DFT results

- orthorhombic C₇BrF₄N (Pna2₁): r2SCAN+D3(BJ)+SOC mean atomic volume 13.9 A^3/atom [lab value: volume 14.34 Å³/atom (180 K, diffraction)]
- monoclinic FeBaNO₅ (Cm): PBE+U a 5.720 angstrom, unit cell dimension b 14.61 angstrom, length of lattice vector c 6.376 angstrom, β (conventional cell) 90.10 degrees
- MgGe2 (R-3m): DFT (PBEsol) θD^el 303.3 K
- rhombohedral GaP (R-3m): LDA (VWN) computed smallest direct gap 1.086 eV [lab value: GaP (F-43m): smallest direct gap 2.78 eV (298 K, at zone centre)]
- tetragonal Ga₂CuAuLa (P4/nmm): OFR2 (remark: doubtful: it includes the strain energy of another functional's geometry) E_f -0.60 eV per atom
- Pt3PdNi4 (P4mm): r2SCAN meta-GGA magnetization M 0.60 μB/atom
- trigonal Pt₈Co₂MnFe (P-31m): HSE06 hybrid DFT DOS within ~0.4 eV of EF 0.439 states/eV per atom, spin polarization P close to the Fermi level -29.24 %, maximum atom-resolved spin moment 4.188 Bohr magnetons
- ZnSnCl6 (P312): DFT (PBEsol) effective mass of electrons 0.26 m_e
- tetragonal Hg₂GeS₄ (I-42m): DFT (PBEsol) energy at which optical absorption first reaches 10 per micrometre 2.286 eV, reflectivity at 589 nm 28.68 %, real refractive index (589 nm) 3.270, Im(ñ) at 589 nm 0.329, real refractive index (193 nm) 2.208, Im(ñ) at 193 nm 1.666
- orthorhombic AlAsO₄ (Cmcm): SevenNet-l3i5 (machine-learned potential) mean atomic volume 10.9 A^3/atom [lab value: AlAsO4 (P3121): volume 13.63 Å³/atom (293 K, diffraction)]
- rhombohedral Au₄PdY (R3m): HSE06 hybrid DFT DOS within ~0.2 eV of EF 0.428 states/eV per atom
- Sn2S2SeTe (Cm): r2SCAN+rVV10 a 14.12 angstrom, unit cell dimension b 3.832 angstrom, length of lattice vector c 6.605 angstrom, crystal density 5.333 g/cm³, mean nearest-neighbor separation 2.676 angstrom, β (conventional cell) 117.7 degrees
- NaInS2 (I-42d): optB86b-vdW computed Eg 1.97 eV [lab value: NaInS2 (R-3m): band gap 2.3 eV]
- hexagonal Ru₆Ge₂Si (P-62m): PET-OMat-S (machine-learned potential) minimum optical phonon frequency ω_min at the Γ point (imaginary modes negative) 49.82 cm^-1
- Ta2ReS4Se2 (P3m1): r2SCAN+D3(BJ) E_f -0.90 eV per atom
- trigonal InSiO₃ (P-31m), under uniaxial strain of -3% in the [1-100] direction: TPSSh computed smallest direct gap 3.294 eV
- PdNiInBi (P4mm): DFT (PBEsol) mean atomic volume 18.7 A^3/atom
- Li2PbSnS2Se2 (P-421m): r2SCAN+rVV10 (remark: doubtful: it includes the strain energy of another functional's geometry) E_f -0.94 eV per atom
- In2Pd6B (Fm-3m): rVV10 computed Eg 0.00 eV
- hexagonal ZnCaGe (P6₃/mmc): WC K0 61 GPa
- monoclinic AgAuLa₂Mg₄ (Pm): r2SCAN meta-GGA DOS within ~0.4 eV of EF 0.599 states/eV per atom, ΔE relative to the Amm2 ordered structure (67% unlike pairs) -0.926 meV/atom
- LuCo5 (P6/mmm): DFT (PBEsol) DOS within ~0.2 eV of EF 1.551 states/eV per atom, spin polarization P close to the Fermi level -76.32 %, maximum atom-resolved spin moment 1.477 Bohr magnetons
- triclinic C₁₂H₈N₂O₄ (P-1): DFT-LDA effective mass of electrons 0.95 m_e
- rhombohedral Ta₄HfCN₄ (R3m): SCAN+rVV10 DOS within ~0.2 eV of EF 0.340 states/eV per atom
- tetragonal Co₂CeBaO₆ (P4/mmm), under 6 GPa: PET-OMat-S (machine-learned potential) mean atomic volume 11.1 A^3/atom
- trigonal Sn₂BO₃Br (P321): MACE-MPA-0 (machine-learned potential) E_f -1.73 eV per atom
- W2Fe3Si (P63/mmc), spins parallel: DFT (PBEsol) magnetization M 0.72 μB/atom
- pyrochlore Sn₂La₂O₇: r2SCAN meta-GGA computed Eg 3.52 eV [lab value: band gap 4.3 eV (pyrochlore)]
- monoclinic CoMoNb (Cm), Cm-type ordering: r2SCAN meta-GGA (remark: doubtful: it includes the strain energy of another functional's geometry) total-energy difference E − E(ordered I4mm) 98.21 meV/atom
- trigonal NbHfSe₃Te (P3m1): vdW-DF2 mean atomic volume 28.2 A^3/atom
- tetragonal Pd₅YTe (P4/mmm): BEEF-vdW DOS within ~0.2 eV of EF 0.431 states/eV per atom
- CF4 (C2/c): vdW-DF-C09 (remark: without LO-TO splitting) highest optical phonon frequency at Γ 1249 cm^-1